Calculated properties

* BaCO3 [R3m]: MACE-MPA-0 (machine-learned potential) average volume per atom 16.1 Å³ per atom; vs lab value: BaCO3 (Pnma): volume = 15.23 Å³/atom (298 K, diffraction)
* rocksalt CsCl [Fm-3m]: PBE average volume per atom 44.2 Å³ per atom; vs lab value: volume = 43.24 Å³/atom (diffraction)
* AlTi [P2/m]: LDA average volume per atom 15.3 Å³ per atom
* LiBaAs [P-6m2]: PBEsol average volume per atom 26.5 Å³ per atom
* CuRuW2 [I4/mmm]: PBE average volume per atom 14.6 Å³ per atom
* Al3NiCu [P3m1]: PET-OMat-S (machine-learned potential) average volume per atom 14.2 Å³ per atom
* ZrRu3 [Pm-3m]: PET-OMat-S (machine-learned potential) average volume per atom 15.5 Å³ per atom
* 3C-SiC, +1.6% uniaxial strain parallel to [110]: PET-MAD-S 1.6 (machine-learned potential) average volume per atom 10.5 Å³ per atom; vs lab value: unstrained SiC (F-43m): volume = 10.35 Å³/atom (diffraction)
* antiperovskite ZnNi3N: MACE-MPA-0 (machine-learned potential) average volume per atom 10.7 Å³ per atom
* cubic BAs [F-43m], at 3 GPa: PBE average volume per atom 13.7 Å³ per atom; vs lab value: BAs (F-43m) at ambient pressure: volume = 13.63 Å³/atom (diffraction)
* rocksalt HfN [Fm-3m]: PBEsol average volume per atom 11.4 Å³ per atom; vs lab value: volume = 11.53 Å³/atom (diffraction)
* rock-salt LaS [Fm-3m], +2% biaxial strain in the (001) plane: rev-vdW-DF2 average volume per atom 25.9 Å³ per atom; vs lab value: unstrained LaS (Fm-3m): volume = 25.08 Å³/atom (diffraction)
* B2 CoAl [Pm-3m], +2.25% biaxial strain in the (111) plane: PET-MAD-S 1.6 (machine-learned potential) average volume per atom 11.7 Å³ per atom
* B3 AlAs, -1% uniaxial strain parallel to [111]: PET-OMat-S (machine-learned potential) average volume per atom 23.4 Å³ per atom; vs lab value: unstrained AlAs (F-43m): volume = 22.67 Å³/atom (diffraction)
* VTaCN [P-6m2]: LDA average volume per atom 11.3 Å³ per atom
* δ-SnAu, ε_biax = +1.6% in the (11-20) plane: r2SCAN average volume per atom 23.2 Å³ per atom; vs lab value: unstrained SnAu (P63/mmc): volume = 22.35 Å³/atom (diffraction)
* RbCs2Cl3 [P-3m1]: PET-OMAD-S (machine-learned potential) average volume per atom 32.3 Å³ per atom
* cubic GaAs, P = 8 GPa: PBE average volume per atom 21.6 Å³ per atom; vs lab value: GaAs (F-43m) at ambient pressure: volume = 22.59 Å³/atom (diffraction)
* NiRhRu2 [P3m1]: r2SCAN average volume per atom 12.9 Å³ per atom
* rocksalt TaC [Fm-3m], P = 8 GPa: PBEsol average volume per atom 10.7 Å³ per atom; vs lab value: TaC (Fm-3m) at ambient pressure: volume = 11.04 Å³/atom (diffraction)
* Au [Fm-3m], ε_biax = +3% in the (110) plane: MACE-MPA-0 (machine-learned potential) average volume per atom 18.5 Å³ per atom; vs lab value: unstrained Au (Fm-3m): volume = 16.96 Å³/atom (diffraction)
* parascandolaite (MgKF3), ε_biax = +1.6% in the (001) plane: PET-OMAD-S (machine-learned potential) average volume per atom 13.0 Å³ per atom; vs lab value: unstrained MgKF3 (Pm-3m): volume = 12.67 Å³/atom (diffraction)
* AuCu3-type In3Y: PET-OMat-S (machine-learned potential) average volume per atom 25.3 Å³ per atom; vs lab value: volume = 24.33 Å³/atom (diffraction)
* rutile RuO2, ε_biax = +3% in the (001) plane: PBEsol average volume per atom 10.6 Å³ per atom; vs lab value: unstrained RuO2 (P42/mnm): volume = 10.46 Å³/atom (diffraction)
* AlH3 [R-3c]: PET-OMAD-S (machine-learned potential) average volume per atom 8.0 Å³ per atom; vs lab value: AlH3 (Pnnm): volume = 9.52 Å³/atom (293 K, diffraction)
* NaCl-type HfC, ε_biax = -1% in the (110) plane: PET-OMat-S (machine-learned potential) average volume per atom 12.3 Å³ per atom
* CdSe [P63/mmc]: PET-OMAD-S (machine-learned potential) average volume per atom 22.7 Å³ per atom; vs lab value: CdSe (P63mc): volume = 28.05 Å³/atom (diffraction)
* ScB2C2 [P4/mbm]: LDA average volume per atom 8.6 Å³ per atom
* delafossite InAgO2 [R-3m], ε_biax = -0.5% in the (0001) plane: PBEsol average volume per atom 14.5 Å³ per atom; vs lab value: unstrained InAgO2 (R-3m): volume = 14.63 Å³/atom (diffraction)
* CdCl2-type CdBr2 [R-3m], +3% uniaxial strain parallel to [11-20]: LDA average volume per atom 27.2 Å³ per atom
* MgK2F4 [I4/mmm]: PBEsol average volume per atom 14.7 Å³ per atom
* AlGaIn2N4 [P-42m]: PET-OMAD-S (machine-learned potential) average volume per atom 13.1 Å³ per atom